| Crystal | Symmetry | System | Theory | Remark | Electron affinity [eV] | experiment |
|---|---|---|---|---|---|---|
| In3NPSb(11-20) surface | P3m1 | d_slab = 8.1 Å | DFT-r2SCAN | - | 4.48 | - |
| BSb | - | Al substitutional on B (AlB) in a sheet, 1 of 16 replaced | PW91 | doubtful | 3.85 | - |
| 2H-WTe2 | - | atomically thin sheet, 3 monolayers | DFT-PBE | - | 3.67 | - |
| SnSSe | P2_1/m | atomically thin sheet, layer number N = 1 | PBE+D3(BJ) | - | 5.19 | - |
| Ga2SeS | P3m1 | sheet, 2 layers | DFT (LDA) | doubtful | 4.44 | - |
| 4H-ZnSe | P63mc | (10-10) surface, 6.9 Å film | DFT-r2SCAN | - | 3.80 | ZnSe (cubic, F-43m): electron affinity = 4.09 eV |
| monoclinic NaN3(100) surface | - | d_slab = 14.8 Å | optB86b-vdW | - | 1.60 | - |
| B1 NaBr(001) surface | - | d_slab = 12.1 Å | LDA+SOC | - | 2.73 | NaBr (Fm-3m): electron affinity = 0.4 eV (experimental parameter quoted from the review by Poole et al.) |
| KSnAs | - | (10-10)-oriented slab, thickness ~7 Å, P replacing the outermost As atoms | DFT-r2SCAN | - | 2.62 | - |
| 2H-MoTe2 | - | atomically thin sheet, layer number N = 1 | HSE06@PBE | - | 3.31 | MoTe2 (P63/mmc): electron affinity = 4.14 eV (film, 5.6 nm, UPS valence edge combined with the Tauc gap) |
| Si2GeSn(11-20) surface | R3m | H-terminated 10.2 Å slab | DFT-r2SCAN | - | 3.46 | - |
| GaTe | - | neutral Ga-on-Te antisite defect (GaTe) in a sheet, 36-atom simulation cell | HSEsol | doubtful: the step to a band edge, which was taken from another method's bands, may not hold here | 5.00 | - |